{"formula": "Mg5ZnS6", "sg": "P4/mmm", "xc": "DFT-r2SCAN", "incompressibility [GPa]": 82}
{"formula": "HfTa2C3", "sg": "I4/mmm", "xc": "MACE-MPA-0 (machine-learned potential)", "incompressibility [GPa]": 343}
{"formula": "In2GaAlP4", "sg": "P3m1", "case": "constrained to the In2GaAlAs4 lattice", "xc": "DFT-PBE", "incompressibility [GPa]": 37}
{"formula": "ordered Sn0.5Ge0.5S", "sg": "P4/mmm", "xc": "PET-OMAD-S (machine-learned potential)", "incompressibility [GPa]": 68}
{"formula": "AlB3N2P2", "sg": "P3m1", "xc": "GFN1-xTB (tight binding)", "incompressibility [GPa]": 173}
{"formula": "In2GaPSb2", "sg": "I-4m2", "xc": "DFT-PBEsol", "incompressibility [GPa]": 52}
{"formula": "titanium(III) nitride", "xc": "DFT-PBEsol", "remark": "doubtful", "incompressibility [GPa]": 302, "observed": "bulk modulus = 277 GPa"}
{"formula": "cubic aluminum trifluoride", "xc": "DFT-PBEsol", "incompressibility [GPa]": 130, "observed": "AlF3 (R-3c): bulk modulus = 53.06 GPa (powder, 295 K, diamond-anvil X-ray diffraction)"}
{"formula": "Be2InN2Cl", "sg": "P-6m2", "xc": "SevenNet-l3i5+D3(BJ) (machine-learned potential)", "incompressibility [GPa]": 191}
{"formula": "Al4TeSeS2", "sg": "Pm", "xc": "DFT (LDA)", "incompressibility [GPa]": 34}
{"formula": "zinc selenogallate", "sg": "I-4", "case": "constrained to the ZnIn2Se4 lattice", "xc": "PET-OMAD-S (machine-learned potential)", "incompressibility [GPa]": 24, "observed": "ZnGa2Se4 (defect stannite, I-42m): bulk modulus = 47 GPa (powder, 300 K, high-pressure X-ray diffraction)"}
{"formula": "rock-salt LaN", "sg": "Fm-3m", "xc": "DFT-PBE", "incompressibility [GPa]": 123, "observed": "bulk modulus = 135.5 GPa (powder, high-pressure XRD)"}
{"formula": "ZrSiC2", "sg": "P3m1", "xc": "DFT-PBE", "incompressibility [GPa]": 158}
{"formula": "ZrSnSe4", "sg": "P-3m1", "xc": "vdW-DF-C09", "incompressibility [GPa]": 43}
{"formula": "Li3Co2AgO6", "sg": "C2/m", "xc": "SevenNet-0 (machine-learned potential)", "incompressibility [GPa]": 84}
{"formula": "alpha-cristobalite silicon(IV) oxide", "xc": "DFT-PBEsol", "incompressibility [GPa]": 22, "observed": "bulk modulus = 11.5 GPa (α-cristobalite (cristobalite I))"}
{"formula": "vanadium(III) nitride", "sg": "Fm-3m", "xc": "r²SCAN+rVV10", "incompressibility [GPa]": 345, "observed": "VN (Fm-3m): bulk modulus = 267.7 GPa (film, from elastic constants measured by line-focus acoustic microscopy)"}
{"formula": "LiSc", "sg": "Pm-3m", "xc": "DFT-PBEsol", "incompressibility [GPa]": 38}
{"formula": "marcasite ruthenium diphosphide", "xc": "r²SCAN+rVV10", "incompressibility [GPa]": 206}
{"formula": "ordered CdSe0.5Te0.5", "sg": "P3m1", "xc": "bond-order (force field)", "incompressibility [GPa]": 41}
{"formula": "wurtzite magnesium telluride", "xc": "DFT-PBE", "incompressibility [GPa]": 37}
{"formula": "Ba2CaSn3O9", "sg": "Cmmm", "xc": "rigid-ion Morse (force field)", "incompressibility [GPa]": 155}
{"formula": "TiCrC2", "sg": "P4/mmm", "xc": "DFT-PBEsol", "remark": "doubtful", "incompressibility [GPa]": 303}
{"formula": "ordered Ge0.5Si0.5O2", "sg": "Cmmm", "xc": "DFT-PBEsol", "incompressibility [GPa]": 262}